First-principles data

Q: What does r2SCAN, for the best-conducting or the mean polarisation give for Cu12ZnAl2GeS16 (space group I-42m, No. 121)?
A: The energy ħω_pl of the lowest plasma resonance (highest-conductivity or mean polarisation) is 1.91 eV.

Task: estimate the r²SCAN result for bixbyite La2O3 (window: 120 400).
Answer: phonon frequency ω of the strongest Raman-active mode with 120 < ω < 400 cm⁻¹ 299 1/cm, Raman scattering efficiency of the strongest peak in the 120–400 cm⁻¹ range 301.3 10⁻⁹ per cm and steradian, total Raman efficiency S_tot in the 120–400 cm⁻¹ window without LO lines 538.1 10⁻⁹ per cm and steradian, area of the dominant Raman band in the 120–400 cm⁻¹ window normalised to the whole-spectrum area 51 % and highest zone-centre vibrational wavenumber excluding the longitudinal-optical (LO) shift 512 1/cm
When La2O3 (P-3m1) is measured, the highest zone-centre phonon is 408 cm⁻¹ (single crystal, Raman spectroscopy).

Q: What does HSE give for Lu4V3IrB16 (space group Pm)?
A: The ρ_calc is 8.62 g cm⁻³ and the signed distance to the hull of all other phases (positive above) is -9 meV atom⁻¹.

Q: What does r2SCAN+rVV10 give for Zr2TiS3Br3 (space group Pmmn, No. 59)?
A: The largest atom-resolved magnetic moment is 0.59 Bohr magnetons, the magnetic polarization J is 0.00 T, the modulus of the electron spin polarization P(EF) is 0.00 % and the magnetic energy difference ΔE = E_other − EFM (lowest-energy other order) is -11 meV per magnetic atom.

Task: estimate the r²SCAN result for Y3ON (space group C2/m, No. 12) (spin-orbit: if heavy).
Answer: electron-phonon-coupling-weighted log-average phonon energy 24.7 meV, defect-free London length λL calculated with r2SCAN, including the spin-orbit correction if any 74 nm, clean-limit coherence length (r2SCAN, with any SOC correction) 1201 nm and product λ⟨ω²⟩ of EPC constant and mean square phonon frequency in r2SCAN, with any SOC correction 356 meV²

Task: estimate the optB86b-vdW result for WRe2 (space group P63/mmc, No. 194).
Answer: net magnetic moment μ 0.00 μ_B/atom

Q: What does r²SCAN give for Dy2IrAu (space group Fm-3m)?
A: The E_form is -0.93 eV atom⁻¹.

Task: estimate the r2SCAN+U result for CaCo2Sb2O8 (space group Cmc21, No. 36).
Answer: largest atom-resolved magnetic moment 2.57 Bohr magnetons, magnetic polarization J 0.00 T and magnetic energy difference ΔE = E_other − EFM (lowest-energy other order) -8 meV per magnetic atom

Task: estimate the DD-r2SCANH with spin-orbit coupling result for LaAuO2 (space group R-3m, No. 166).
Answer: Eg^dir − Eg (DD-r2SCANH) 0.03 eV

Q: What does r2SCAN+rVV10 give for the (11-22) face of Be7SnTe8 (space group P3m1, No. 156) (remark: perhaps lowered by a distortion)?
A: The E_surf is 0.58 J/m2.

Q: What does r2SCAN+rVV10 give for the (103) face of Cd4SiAs4 (space group I41/amd, No. 141)?
A: The E_surf is 0.55 J/m2.

Task: estimate the r2SCAN+rVV10 result for Hg(IO3)2 (space group P21/c, No. 14).
Answer: maximum M2 (longitudinal acoustic mode) 62.00 10⁻¹⁵ s³/kg, maximum Brillouin figure of merit n⁷p²/(ρv) 434.3 10⁻⁹ m² s/kg, pressure dependence of the mean index of refraction d⟨n⟩/dP 18.32 10⁻³ per GPa and maximum stress-optic coefficient 68.84 per TPa

Task: estimate the r2SCAN+U result for CuMg(SO4)2 (space group P21/c, No. 14).
Answer: shear modulus 44 GPa and modulus of elasticity in tension 109 GPa

Task: estimate the r2SCAN0 result for Sc2Ga2Hf5O16 (space group C2/m, No. 12).
Answer: net magnetic moment μ 0.00 μ_B/atom

Q: What does anisotropic Eliashberg theory in r2SCAN give for Tc8RhGe (space group Amm2, No. 38)?
A: The anisotropic Eliashberg Tc (r2SCAN) is 6.5 K.

Q: What does r²SCAN give for ScTiNbB6 (space group R3m, No. 160)?
A: The volume is 9.2 Å³ per atom.

Q: What does r²SCAN give for Sb2O(SO4)2 (space group P41212, No. 92)?
A: The calculated E_gap is 4.78 eV.

Task: estimate the r²SCAN result for CaAg4Au (space group F-43m, No. 216).
Answer: E_form -0.21 eV atom⁻¹

Q: What does r²SCAN give for TlCu4TeSe2 (space group P4/mmm, No. 123)?
A: The shear modulus is 19 GPa and the modulus of elasticity in tension is 50 GPa.

Task: estimate the HSE result for Ba2Sn3O8 (space group C2/m, No. 12).
Answer: calculated E_gap 3.87 eV

Q: What does r²SCAN give for NaN3 (space group Pnnm, No. 58)?
A: The E_form is -0.12 eV atom⁻¹.
In experiments on NaN3 (R-3m), the formation enthalpy is 21.25 kJ/mol (298 K).

Task: estimate the r2SCAN+rVV10 result for the (10-14) face of Th3O4S (space group R-3m, No. 166).
Answer: ionisation energy 2.09 eV

Task: estimate the r²SCAN result for As2O3 (space group R3c, No. 161).
Answer: ρ_calc 4.25 g cm⁻³ and cohesion energy 4.02 eV atom⁻¹
In experiments on As2O3 (amorphous), the density is 3738 kg/m³ (298 K). In experiments on As2O3 (phase not stated), the cohesive energy is 4.16 eV per atom (heats of formation).

Task: estimate the r²SCAN result for the (11-20) surface of Sc2(CN2)3 (space group R-3c).
Answer: E_surf 0.67 J/m2

Task: estimate the r2SCAN, for the best-conducting or the mean polarisation result for TiW5Re4 (space group R-3m, No. 166) (remark: above a zero of ε1 at 0.59 eV that is too damped to count).
Answer: energy ħω_pl of the lowest plasma resonance (highest-conductivity or mean polarisation) 16.21 eV

Task: estimate the r²SCAN result for RhBO3 (space group P6322).
Answer: ρ_calc 5.87 g cm⁻³, signed distance to the hull of all other phases (positive above) 87 meV atom⁻¹ and cohesion energy 5.70 eV atom⁻¹

Q: What does BSE on r2SCAN give for NOF (space group Pnma)?
A: The linear dichroism in O K-edge XAS is 13.94 Mb and the Bethe-Salpeter exciton binding energy Eb of the first O 1s absorption peak is 6.4 eV.

Task: estimate the r²SCAN result for hexagonal YAlO3 (space group P63/mmc).
Answer: total (electronic + ionic) dielectric constant 14.7
Experiment gives YAlO3 (Pnma) a static permittivity of 16 (298 K).

Task: estimate the r²SCAN result for Sr7LaTa6V2O24 (space group R3, No. 146).
Answer: E_form -3.19 eV atom⁻¹

Q: What does r²SCAN give for K3Na3Ni4O8 (space group P1) (remark: the magnetic order is undecided)?
A: The net magnetic moment μ is 0.11 μ_B/atom.

Task: estimate the r2SCAN+DMFT at 600 K with no U on the anions result for Ca3LaTi4N8 (space group Cmm2, No. 35) (double counting: following, bands: r2scan, kelvin: 600, wavelength: 5000).
Answer: energy gap of the paramagnetic phase in the DMFT optical-response calculation 0.0 eV, DMFT reflectance at 5000 nm 78 %, DMFT solar absorptance of a flat surface 75 % and DMFT luminous transmittance of a 10 nm thick metallic film 72 %

Task: estimate the r²SCAN result for Cs2YReN4 (space group P21/m).
Answer: net magnetic moment μ 0.00 μ_B/atom